First-principles data

When lithium niobite (LiNbO2) is calculated with DFT (LDA) (remark: without LO-TO splitting), the highest-frequency Γ mode without LO–TO splitting is 721 cm⁻¹.
We ran rMS-RPBEl on ZrRh2Zn (space group Fm-3m) and found that its theoretical band gap is 0.00 eV.
Experiment gives PdPb2 (I4/mcm) a volume of 22.95 Å³/atom (diffraction). We ran PET-MAD-S 1.6 (machine-learned potential) on PdPb2 (space group I4/mcm) and found that its average volume per atom is 23.6 Å³ per atom.
We ran DFT (r2SCAN) on Rb2AgRhH6 (space group P-3m1) (-4.5% biaxial strain in the (0001) plane) and found that its static ε_r is 7.4.
When HfFeNiSi2 (space group I-4m2) (-1.6% uniaxial strain along [001]) is calculated with DFT (PBEsol), the theoretical band gap is 0.00 eV.
We ran SevenNet-l3i5 (machine-learned potential) on KNaMg2Sn4O10F2 (space group C2/m) and found that its E_f is -1.93 eV atom⁻¹.
We ran WC on BeZnTe2 (space group Pmn21) and found that its conduction-band effective mass is 0.22 m₀.
We ran TM on Hg2SnGeAs4 (space group I-42m) and found that its density of states within about 0.2 eV of the Fermi energy is 0.116 states/eV per atom.
When Ba2PtCuSb2 (space group P-6m2) is calculated with DFT (r2SCAN), the average volume per atom is 29.6 Å³ per atom.
When PdAg4Sn (space group C2/m) is calculated with AM05, the density of states within about 0.2 eV of the Fermi energy is 0.293 states/eV per atom.
When SrBiPO6 (space group P312) is calculated with DD-RSH-CAM, the theoretical band gap is 4.45 eV.
When Ba2SrNAs (space group P4/mmm) is calculated with PET-MAD-S 1.6+D3(BJ) (machine-learned potential), the stiffness matrix element C44 is 30.11 GPa, the Poisson's ratio (Voigt–Reuss–Hill average) is 0.231, the longitudinal sound speed in the polycrystalline material is 4.121 km s⁻¹, the polycrystalline shear wave velocity is 2.436 km s⁻¹ and the Debye temperature from elastic constants is 261.2 K.
When KLaSi2O6 (space group Fm-3m) is calculated with BEEF-vdW (remark: without LO-TO splitting), the highest-frequency Γ mode without LO–TO splitting is 775 cm⁻¹.
When CuBS2 (space group I-42d) is calculated with SevenNet-0+D3(BJ) (machine-learned potential), the E_f is -0.46 eV atom⁻¹.
We ran hybrid DFT (HSE06) on ScAlO3 (space group R-3c) and found that its theoretical band gap is 5.78 eV.
We ran DFT (PBEsol) on NaCa2PO (space group P4/mmm) (remark: doubtful) and found that its static ε_r is 28.1.
When CdSiAs2 (space group P-4m2) is calculated with DFT (LDA), the bulk modulus B_0 is 70 GPa.
When Zn3STe2 (space group P3m1) is calculated with Stillinger-Weber (force field), the lowest zone-center optical phonon frequency (negative if imaginary) is 55.42 cm⁻¹.
We ran MACE-MPA-0 (machine-learned potential) on IrRh2Pt (space group I4/mmm) and found that its stiffness matrix element C44 is 180.8 GPa, its Poisson's ratio (Voigt–Reuss–Hill average) is 0.292, its longitudinal sound speed in the polycrystalline material is 5.478 km s⁻¹, its polycrystalline shear wave velocity is 2.967 km s⁻¹ and its Debye temperature from elastic constants is 404.6 K.
When CaCo2GeP (space group I4mm) is calculated with WC, the density of states within about 0.2 eV of the Fermi energy is 0.713 states/eV per atom.
When Cd3SSe2 (space group P3m1) is calculated with DFT (r2SCAN), the unit cell dimension a is 4.281 angstrom, the c is 20.93 angstrom, the density is 5.272 g/cm3 and the average nearest-neighbor distance is 2.605 angstrom.
When MgCu2SiSeTe3 (space group Cm) (+2.25% biaxial strain in the (001) plane) is calculated with mTASK, the theoretical band gap is 1.79 eV.
We ran DFT (PBEsol) on Cd2Hg2ZnSe5 (space group Cm) and found that its E_f is -0.43 eV atom⁻¹.
We ran PET-MAD-S 1.6 (machine-learned potential) on Rb3KSe2 (space group P-4m2) and found that its bulk modulus B_0 is 15 GPa.
When HfNiBi (space group F-43m) (+3% biaxial strain in the (110) plane, other dimensions held) is calculated with hybrid DFT (HSE06), the density of states within about 0.2 eV of the Fermi energy is 0.464 states/eV per atom, the average Fermi velocity is 6.220 10⁵ m/s, the energy difference ΔE with respect to the unstrained lattice is 26.30 meV atom⁻¹ and the average in-plane normal stress (+ tensile, − compressive) is 6.674 GPa.
Experimentally, Ge0.8Si0.2 (hexagonal (lonsdaleite, 2H) random alloy, P63/mmc) has a band gap of 0.57 eV (nanostructure, 4 K, photoluminescence). When ordered Ge0.8Si0.2 (space group C2/m) is calculated with HISS, the theoretical E_g^dir is 1.665 eV.
We ran DFT (r2SCAN) on AgZn2BO4 (space group I-42m) and found that its unit cell dimension a is 4.761 angstrom, its c is 7.362 angstrom, its density is 6.237 g/cm3 and its average nearest-neighbor distance is 1.722 angstrom.
When Cs2AlH5 (space group P4/mmm) is calculated with hybrid DFT (HSE06), the theoretical band gap is 3.17 eV.
When MgTa2O6 (space group C2/m) is calculated with DFT (PBEsol), the shear modulus (VRH average) is 48.28 GPa, the modulus of elasticity (Hill average) is 127.4 GPa, the Poisson's ratio (Voigt–Reuss–Hill average) is 0.319, the longitudinal sound speed in the polycrystalline material is 5.016 km s⁻¹ and the polycrystalline shear wave velocity is 2.587 km s⁻¹.
When BaLa2ZrO6 (space group R3) is calculated with DFT (PBEsol), the density is 6.027 g/cm3, the average nearest-neighbor distance is 2.213 angstrom, the unit cell dimension a is 6.076 angstrom, the c is 15.57 angstrom and the average nearest-neighbor distance at the 6-coordinate Ba site is 2.698 angstrom.
We ran vdW-DF-C09 on MgCd2S3 (space group I-4m2) (+0.5% uniaxial strain along [001]) and found that its theoretical band gap is 1.80 eV.
When CsKYInCl6 (space group R3) is calculated with DFT (r2SCAN), the static ε_r is 11.0.